First-principles data

With GGA-PBEsol, we obtain for NiHg (Pm-3m) (-1.5% (001) biaxial strain) a lowest q = 0 optical phonon frequency ν_opt (minus sign if imaginary) of 182.3 cm⁻¹.
With HSE, we obtain for ordered K0.5Na0.5NbO3 (Pm) (-1.5% (001) biaxial strain) a calculated lowest direct band-gap energy E_dir of 4.325 eV.
Calculations on BaLaZn2Si2 (P-3m1) (-1% biaxial strain in the (0001) plane) with sX-LDA yield a calculated band gap E_g of 0.0 eV.
With r²SCAN, we obtain for Ni7Fe (Fm-3m) a lowest q = 0 optical phonon frequency ν_opt (minus sign if imaginary) of 150.0 cm⁻¹.
Calculations on ZrTa5Pt2 (P-4m2) with EAM (force field) yield a c44 of 33.58 GPa, a Poisson's ratio ν_H in the Hill approximation of 0.366, a polycrystalline longitudinal elastic wave velocity v_l of 3.956 km s⁻¹, a v_t (polycrystal) of 1.819 km s⁻¹ and an elastic Debye temperature θ_D of 230.2 K.
With HSE, we obtain for Be4ZrTi (Immm) (+0.5% biaxial strain in the (001) plane) an electronic density of states near the Fermi level (within about 0.2 eV) of 0.379 states/eV per atom, a strain energy E_s of 0.605 meV/atom and a half-trace of the in-plane stress tensor (compression negative) of 1.512 GPa.
With PBEsol+D3(BJ), we obtain for ordered MgS0.5Se0.5 (I-42d) (remark: doubtful: it includes the strain energy of another functional's geometry) a formation enthalpy of -1.3 eV atom⁻¹.
Calculations on SrGeS2 (R-3m) with GGA-PBEsol yield a polycrystalline shear modulus in the Voigt-Reuss-Hill approximation of 36.65 GPa, a Young's modulus (Voigt–Reuss–Hill average) of 91.72 GPa, a c11 of 104.3 GPa, a c12 of 29.66 GPa and a c13 of 46.75 GPa.
Calculations on MgSrS2 (P4/mmm) with HSE yield a calculated band gap E_g of 2.6 eV.
With r²SCAN, we obtain for Zn2CdSeTe2 (P2) (uniaxial strain ε = -1.2% along [010]) a volume of 26 Å³/atom.
Calculations on ordered Ga2.5Al0.5N2P (P3m1) with HISS yield a volume of 14 Å³/atom.
With r²SCAN-L, we obtain for Pb2Ag2Ba (I4/mmm) an electronic density of states near the Fermi level (within about 0.2 eV) of 0.396 states/eV per atom.
Calculations on AgCd (I4_1/amd) (constrained to the AuAg lattice) with GGA-PBEsol yield a ρ_0λ within the basal plane of 8.296 10⁻¹⁶ Ω m² and a ρ_0λ along c of 7.912 10⁻¹⁶ Ω m².
With GGA-PBEsol, we obtain for CGe2Pb2Si3 (C2) a formation enthalpy of 0.4 eV atom⁻¹.
Calculations on GaInZn4O7 (P6_3/mmc) (+2.4% (0001) biaxial strain) with r²SCAN yield a unit-cell parameter a of 3.358 Å, a unit-cell edge length c of 32.15 Å, a calculated density of 5.904 g/cc, an average nearest-neighbor distance of 1.972 Å, a min. Zn–1NN distance of 1.954 Å and a maximum first-shell Zn–neighbour separation r_max of 2.020 Å. In experiments on unstrained GaInZn4O7 (P63/mmc), a = 3.285, c = 32.906 Å (single crystal, single-crystal XRD).
Calculations on Cu3NiMg2 (R-3m) (constrained to the Mg2IrCu3 lattice) with r²SCAN yield an average nearest-neighbor distance of 2.578 Å and a mean bond length between the Ni site and its 12 nearest neighbours of 2.700 Å.